DFT (PBEsol) run on Ge5SiN8 (R-3m, no. 166), -1.2% uniaxial strain along [1-100] finished: energy relative to the unstrained cell = 2.121 meV/atom, uniaxial stress, positive in tension = -5.615 GPa
DFT (r2SCAN) run on YB6 (Pm-3m, no. 221) finished: density = 3.733 g/cm³, mean distance to the nearest neighbour = 1.823 Å, lattice constant a = 4.090 Å, mean distance from the Y site to its 24 nearest neighbours = 3.004 Å; vs experiment: density = 3.72 g/cm³ (cubic, theoretical density), a = 4.08 Å (CaB6 type)
DFT (r2SCAN) run on ZrTi2VSi4 (Pmmm, no. 47), at 6 GPa finished: longest distance from Si to its first shell of neighbours = 2.917 Å, change in volume = -4.059 %
CHGNet 0.3.0 (machine-learned potential) run on rutile NbO2 finished: volume = 12.2 Å³/atom; vs experiment: NbO2 (I41/a): volume = 11.71 Å³/atom (diffraction)
DFT (PBEsol) run on Ti2AlCu (P4mm, no. 99) (remark: without LO-TO splitting) finished: highest zone-center phonon frequency = 295 cm-1
SevenNet-l3i5 (machine-learned potential) run on MnRh3B2C2 (P-6m2, no. 187) finished: formation energy = 0.14 eV/atom
PBE+U run on TiO2 (P42/nmc, no. 137), on the lattice of HfO2 finished: lowest optical phonon at the zone centre (negative if imaginary) = -83.19 cm⁻¹
DFT (PBEsol) run on Ru3Ir (Pmm2, no. 25), +0.75% biaxial strain in the (010) plane finished: computed band gap = 0.00 eV
DFT (PBE) run on SnSiO4 (P-6m2) finished: mean electron effective mass = 0.53 m_e
DFT (r2SCAN) run on Pb2ZrSnO6 (P4mm, no. 99), +1% biaxial strain in the (110) plane finished: hole mass (harmonic mean over directions) = 0.992 m_e
DFT (r2SCAN) run on CsPbI3 (Pm-3m, no. 221), on the lattice of CsPbBr3 finished: mean distance to the nearest neighbour = 3.219 Å, mean distance from the I site to its 2 nearest neighbours = 2.972 Å
DFT (PBE) run on Ti4InAlO2 (P-6m2) finished: density = 5.494 g/cm³, mean distance to the nearest neighbour = 2.323 Å, lattice constant a = 2.993 Å, lattice constant c = 14.23 Å, mean distance from the O site to its 6 nearest neighbours = 2.140 Å
DFT (PBEsol) run on GePb2O6 (C2, no. 5) (remark: doubtful: it includes the strain energy of another functional's geometry) finished: formation energy = -1.08 eV/atom
SevenNet-l3i5 (machine-learned potential) run on Fe3CoPtNi (P4mm) finished: formation energy = -0.14 eV/atom
DFT (PBEsol) run on HfTiCN (P4/mmm, no. 123), on the lattice of HfZrCN (remark: without LO-TO splitting) finished: highest zone-center phonon frequency = 564 cm-1
PW91 run on MnCo2Ge (Fm-3m) finished: computed band gap = 0.00 eV; vs experiment: band gap = 0 eV (L21 Heusler, metallic, no gap)